Calculations on NaAlSeS [I212121] with r2SCAN yield a magnetization M of 0.0 Bohr magnetons per atom. Calculations on Zn15GeO16 [Cm, No. 8] with B3LYP yield a magnetization M of 0.0 Bohr magnetons per atom. Calculations on potassium monophosphide [P2_12_12_1, No. 19] with r2SCAN+rVV10 yield a magnetization M of 0.0 Bohr magnetons per atom. Calculations on Ni4TiSc3 [P4/mmm, No. 123] with r2SCAN yield a magnetization M of 0.0 Bohr magnetons per atom. With r2SCAN+U+rVV10, we obtain for iron titanium trioxide [P-1, No. 2] a magnetization M of 0.0 Bohr magnetons per atom. Calculations on InAg5Ca12 [Immm, No. 71] with r2SCAN yield a magnetization M of 0.0 Bohr magnetons per atom. Calculations on LiKF2 [P4/nmm, No. 129] with r2SCAN yield a magnetization M of 0.0 Bohr magnetons per atom. Calculations on Ni16SnSi15O48 [P1] with r2SCAN+U yield a magnetization M of 0.0 Bohr magnetons per atom. With r2SCAN, we obtain for Y3ZrP4O16 [P1, No. 1] (remark: the magnetic order is undecided) a magnetization M of 0.0 Bohr magnetons per atom. Calculations on Rb2TeCl4 [P4/mmm] with r2SCAN+rVV10 yield a magnetization M of 0.0 Bohr magnetons per atom. With r2SCAN, we obtain for NiFe [I4_1/amd, No. 141] a magnetization M of 1.8 Bohr magnetons per atom. When Fe0.5Ni0.5 (alloy, Fm-3m) is measured, the saturation moment per atom is 1.56 μB (single crystal, 300 K, disordered, volume magnetization). With r2SCAN, we obtain for Hf3B2 [P4/mbm, No. 127] a magnetization M of 0.1 Bohr magnetons per atom. With r2SCAN, we obtain for OsZrP [P-62m, No. 189] a magnetization M of 0.0 Bohr magnetons per atom. Calculations on orthorhombic nickel monosilicide [Pnma, No. 62] with r2SCAN yield a magnetization M of 0.0 Bohr magnetons per atom. Calculations on ZrO2 [Pca21] with HSEsol yield a magnetization M of 0.0 Bohr magnetons per atom. With r2SCAN, we obtain for ZnBa4O [R-3m, No. 166] (remark: the magnetic order is undecided) a magnetization M of 0.0 Bohr magnetons per atom. Calculations on MgFe2O9P2 [Pnma, No. 62] with r2SCAN+U yield a magnetization M of 0.0 Bohr magnetons per atom. With r2SCAN, we obtain for Zn16Sc2Ge [R3m, No. 160] a magnetization M of 0.0 Bohr magnetons per atom. Calculations on Rb3Se5 [P1, No. 1] with r2SCAN+rVV10 yield a magnetization M of 0.0 Bohr magnetons per atom. Calculations on strontium cobaltate [Cmcm, No. 63] with r2SCAN (remark: the magnetic order is undecided) yield a magnetization M of 0.2 Bohr magnetons per atom. As measured, SrCoO3 (cubic perovskite, Pm-3m) has a saturation moment per atom of 0.5 μB. Calculations on Mo6Cs10N15 [R-3c, No. 167] with r2SCAN yield a magnetization M of 0.0 Bohr magnetons per atom. Calculations on CuNa2KO2 [I4mm, No. 107] with r2SCAN+rVV10 yield a magnetization M of 0.0 Bohr magnetons per atom. Calculations on KYS2 [R-3m] with r2SCAN+rVV10 yield a magnetization M of 0.0 Bohr magnetons per atom. With r2SCAN+U, we obtain for Cr3Zn4P8O28Se [P1, No. 1] (remark: the magnetic order is undecided) a magnetization M of 0.1 Bohr magnetons per atom. Calculations on ZnCN2 [I-42d] with r2SCAN+rVV10 yield a magnetization M of 0.0 Bohr magnetons per atom. With r2SCAN+rVV10, we obtain for Cd2TeSe [P-4m2, No. 115] a magnetization M of 0.0 Bohr magnetons per atom. Calculations on TlSc3 [Pm-3m, No. 221] with r2SCAN yield a magnetization M of 0.5 Bohr magnetons per atom. Calculations on Ti6C5H [C2/m] with r2SCAN yield a magnetization M of 0.0 Bohr magnetons per atom. Calculations on Ca3IrO6 [R-3] with r2SCAN yield a magnetization M of 0.0 Bohr magnetons per atom. With r2SCAN, we obtain for Cu16Mg6Si7 [Fm-3m, No. 225] a magnetization M of 0.0 Bohr magnetons per atom. Calculations on Ni2Y5 [C2/c, No. 15] with PBEsol yield a magnetization M of 0.0 Bohr magnetons per atom. Calculations on Ruddlesden-Popper Fe2Sr3O6 with r2SCAN yield a magnetization M of 0.0 Bohr magnetons per atom.